{"compound": "orthorhombic GaSe", "space_group": "Pnnm", "method": "HSE06", "calculated smallest valence-to-conduction band separation at the same k-point [eV]": 2.31, "calculated E_g (with SOC) [eV]": 1.93, "experimental value": "GaSe (layered): band gap 2.05 eV (300 K, direct); GaSe (phase not stated): smallest direct gap 2.13 eV (single crystal, 10 K, direct, at zone centre, n=1 exciton energy plus binding energy, excitonic reflection spectrum)"}
{"compound": "monoclinic La3Os2O10", "space_group": "C2/m", "method": "r2SCAN", "calculated smallest valence-to-conduction band separation at the same k-point [eV]": 0.40, "calculated E_g (with SOC) [eV]": 0.25}
{"compound": "tetragonal AgGa5S8", "space_group": "P-42m", "method": "HSE06", "calculated smallest valence-to-conduction band separation at the same k-point [eV]": 2.58, "calculated E_g (with SOC) [eV]": 2.32, "mass per unit volume [g/cm3]": 3.82, "E_hull (compound itself excluded from the hull) [meV per atom]": 5}
{"compound": "K2AuBi", "space_group": "Cmcm", "method": "HSE06", "calculated smallest valence-to-conduction band separation at the same k-point [eV]": 1.58}
{"compound": "orthorhombic Ca2ZnO3", "space_group": "Cmc21", "method": "HSE06", "calculated smallest valence-to-conduction band separation at the same k-point [eV]": 4.17, "mass per unit volume [g/cm3]": 3.63, "E_hull (compound itself excluded from the hull) [meV per atom]": 84}
{"compound": "tetragonal Ba2Gd2O5", "space_group": "P4mm", "method": "HSE06", "calculated smallest valence-to-conduction band separation at the same k-point [eV]": 3.90}
{"compound": "monoclinic Cu2HgGeSe2S2", "space_group": "C2", "method": "HSE06", "calculated smallest valence-to-conduction band separation at the same k-point [eV]": 0.75, "calculated E_g (with SOC) [eV]": 0.73}
{"compound": "cubic ordered In0.25Ga0.75N", "space_group": "P-43m", "method": "r²SCANh", "calculated smallest valence-to-conduction band separation at the same k-point [eV]": 2.07, "mass per unit volume [g/cm3]": 6.44, "E_hull (compound itself excluded from the hull) [meV per atom]": 57, "experimental value": "In0.25Ga0.75N (alloy, P63mc): band gap 2.55 eV (film, 105 nm, 295 K, optical transmission)"}
{"compound": "cubic Ba2TbSbO6", "space_group": "Fm-3m", "method": "HSE06", "remark": "4f levels left out", "calculated smallest valence-to-conduction band separation at the same k-point [eV]": 5.66}
{"compound": "Cs2VSe3", "space_group": "Cmcm", "method": "HSE06", "calculated smallest valence-to-conduction band separation at the same k-point [eV]": 1.43, "calculated E_g (with SOC) [eV]": 1.38}
{"compound": "ZnAlAsSe", "space_group": "R3m", "method": "HSE06", "calculated smallest valence-to-conduction band separation at the same k-point [eV]": 2.42, "calculated E_g (with SOC) [eV]": 2.31}
{"compound": "monoclinic MgGa2O4", "space_group": "P21/c", "method": "HSE06", "calculated smallest valence-to-conduction band separation at the same k-point [eV]": 4.51}
{"compound": "rhombohedral Bi3GaS6", "space_group": "R3m", "method": "HSE06+D3", "calculated smallest valence-to-conduction band separation at the same k-point [eV]": 1.20, "mass per unit volume [g/cm3]": 6.44, "E_hull (compound itself excluded from the hull) [meV per atom]": 120}
{"compound": "tetragonal Ag2HgSiO4", "space_group": "I-4", "method": "HSE06", "calculated smallest valence-to-conduction band separation at the same k-point [eV]": 1.80, "calculated E_g (with SOC) [eV]": 0.63, "mass per unit volume [g/cm3]": 7.67, "E_hull (compound itself excluded from the hull) [meV per atom]": 85}
{"compound": "BaPt(AsO4)2", "space_group": "C2/m", "method": "r2SCAN", "calculated smallest valence-to-conduction band separation at the same k-point [eV]": 2.17}
{"compound": "rhombohedral CdCl2", "space_group": "R-3m", "method": "HSE06", "calculated smallest valence-to-conduction band separation at the same k-point [eV]": 5.13, "experimental value": "band gap 6.4 eV (single crystal, near-normal-incidence reflectance)"}
{"compound": "monoclinic Ag2ZnGeSeS3", "space_group": "Cm", "method": "r²SCAN+rVV10", "calculated smallest valence-to-conduction band separation at the same k-point [eV]": 0.77}
{"compound": "triclinic CuGaGeS3", "space_group": "P1", "system": "NM calculation", "method": "r2SCAN", "calculated smallest valence-to-conduction band separation at the same k-point [eV]": 1.49}
{"compound": "tetragonal AgCuZnGeS4", "space_group": "I-4", "method": "HSE06", "calculated smallest valence-to-conduction band separation at the same k-point [eV]": 1.61, "mass per unit volume [g/cm3]": 4.48, "E_hull (compound itself excluded from the hull) [meV per atom]": 28}
{"compound": "MgGa2GeN4", "space_group": "Pmn21", "method": "HSE06", "calculated smallest valence-to-conduction band separation at the same k-point [eV]": 3.64, "calculated E_g (with SOC) [eV]": 3.64, "mass per unit volume [g/cm3]": 5.27, "E_hull (compound itself excluded from the hull) [meV per atom]": 3}
{"compound": "tetragonal AgCuZnGeTe4", "space_group": "I-4", "method": "HSE06", "calculated smallest valence-to-conduction band separation at the same k-point [eV]": 0.99, "calculated E_g (with SOC) [eV]": 0.73}
{"compound": "SmSI", "space_group": "R-3m", "method": "HSE06", "remark": "4f levels left out", "calculated smallest valence-to-conduction band separation at the same k-point [eV]": 3.60, "calculated E_g (with SOC) [eV]": 3.17}
{"compound": "tetragonal Ce3GeO8", "space_group": "I-42m", "method": "HSE06", "calculated smallest valence-to-conduction band separation at the same k-point [eV]": 3.41}
{"compound": "orthorhombic Ba2WO5", "space_group": "Pnma", "method": "HSE06", "calculated smallest valence-to-conduction band separation at the same k-point [eV]": 4.34, "calculated E_g (with SOC) [eV]": 4.25, "experimental value": "band gap 3.9 eV (powder, UV-vis diffuse reflectance)"}
{"compound": "tetragonal Cd3BeS4", "space_group": "I-42m", "method": "HSE06", "calculated smallest valence-to-conduction band separation at the same k-point [eV]": 2.71, "calculated E_g (with SOC) [eV]": 2.69}
{"compound": "orthorhombic SrLaAl3O7", "space_group": "Cmm2", "method": "HSE06", "calculated smallest valence-to-conduction band separation at the same k-point [eV]": 6.27, "calculated E_g (with SOC) [eV]": 6.09}
{"compound": "rhombohedral Al2S3", "space_group": "R-3c", "method": "HSE06", "calculated smallest valence-to-conduction band separation at the same k-point [eV]": 3.69, "experimental value": "Al2S3 (P61): band gap 4.1 eV"}
{"compound": "trigonal InSiS3", "space_group": "P-31m", "method": "HSE06", "calculated smallest valence-to-conduction band separation at the same k-point [eV]": 2.93, "calculated E_g (with SOC) [eV]": 2.11}
{"compound": "trigonal ordered AgIn0.5Ga0.5O2", "space_group": "P-3m1", "method": "HSE06", "calculated smallest valence-to-conduction band separation at the same k-point [eV]": 2.74, "calculated E_g (with SOC) [eV]": 1.73}
{"compound": "LaCd3As3", "space_group": "Ama2", "method": "HSE06", "calculated smallest valence-to-conduction band separation at the same k-point [eV]": 0.95}
{"compound": "CaFe2O4-type SrY2O4", "method": "HSE06", "calculated smallest valence-to-conduction band separation at the same k-point [eV]": 5.30, "calculated E_g (with SOC) [eV]": 5.30, "experimental value": "band gap 6.1 eV (vacuum-ultraviolet reflectance)"}
{"compound": "rocksalt ScN", "space_group": "Fm-3m", "system": "NM calculation", "method": "r2SCAN", "calculated smallest valence-to-conduction band separation at the same k-point [eV]": 1.29, "experimental value": "ScN (rock-salt, Fm-3m): smallest direct gap 2.1 eV"}